Calculated properties

Crystal  Symmetry  expt.  Theory  V/N [A^3/atom]
O8Sn3Zr  Cmmm  -  r2SCAN meta-GGA  12.3
Ba4GeP4  P-43n  -  r²SCAN+rVV10  31.2
ordered AlSb0.25As0.75  P63mc  -  r²SCAN+rVV10  24.2
BaO9Si4  Ama2  -  r2SCAN meta-GGA  14.8
O3Rb2Sn2  R-3m  volume 23.07 Å³/atom (diffraction)  r2SCAN meta-GGA  23.4
Bi3S6Sb  Pm  -  r²SCAN+rVV10  25.8
NdO9Ta3  P21/m  volume 12.79 Å³/atom (diffraction)  r2SCAN meta-GGA  12.9
BeAl2SiN4  Pc  -  r2SCAN meta-GGA  9.3
Ge8Se7S  Cc  -  optB86b-vdW  23.8
CuIn  Pnma  -  r2SCAN meta-GGA  17.7
Li3Zn4In2AlS10  P1  -  r²SCAN+rVV10  20.5
Cd2SnGeN4  I-42m  -  r²SCAN+rVV10  14.1
Ba2O2TeZn  P4/mmm  -  HSEsol  21.3
Pd4Sn  R-3m  -  r2SCAN meta-GGA  15.8
Al4GaS8  F-43m  -  r²SCAN+rVV10  18.4
Be2HgTe3  Pmn21  -  r²SCAN+rVV10  25.9